DFT results

DFT-LDA predicts that L12 YAl3 (space group Pm-3m) has a stiffness matrix element C44 of 69.52 GPa, a Poisson's ratio (Voigt–Reuss–Hill average) of 0.183, a speed of sound (longitudinal, polycrystalline) of 6.759 km/s, a transverse acoustic velocity v<sub>T</sub> in polycrystalline form of 4.208 km/s and a Debye temperature from elastic constants of 523.1 K. WC gives WTiO4 (space group C2/m) (-1.5% biaxial strain in the (001) plane) (remark: doubtful: the gap is so narrow that the bands may be crossed or inverted) a computed direct band gap of 0.606 eV. HSE06@PBE predicts that BaMgS<sub>2</sub> (space group R-3m) (on the lattice of SrMgS2) has a computed bandgap of 2.58 eV. DFT (r2SCAN) predicts that TaSi2C3 (space group P3m1) (-0.8% biaxial strain in the (0001) plane) has an out-of-plane strain ε<sub>⊥</sub> for the (0001) orientation of 0.378 %. MACE-MPA-0 (machine-learned potential) predicts that alpha-tungsten trioxide (space group P4/nmm) has a G<sub>VRH</sub> of 94.63 GPa, a VRH-averaged elastic modulus E of 240.3 GPa, a relative energy vs. the P6/mmm polymorph of -4.15 meV atom⁻¹, a Poisson's ratio (Voigt–Reuss–Hill average) of 0.269, a speed of sound (longitudinal, polycrystalline) of 6.712 km/s and a transverse acoustic velocity v<sub>T</sub> in polycrystalline form of 3.771 km/s. PBE+D3(BJ) predicts that InGa<sub>3</sub>S<sub>4</sub> (space group P3m1) has a ΔE<sub>f</sub> of -0.68 eV per atom. DFT (PBEsol) gives rocksalt strontium sulfide (+2% uniaxial strain along [001]) a cell volume per atom of 27.0 A^3/atom. In experiments on unstrained SrS (Fm-3m), the volume is 27.14 Å³/atom (diffraction). GFN1-xTB (tight binding) predicts that Mo4S5Se3 (space group Pm) (Pm order with 25% unlike pairs) (remark: doubtful: it relaxed to a cell whose proportions differ from the given one's by over 8%) has a cell volume per atom of 18.8 A^3/atom.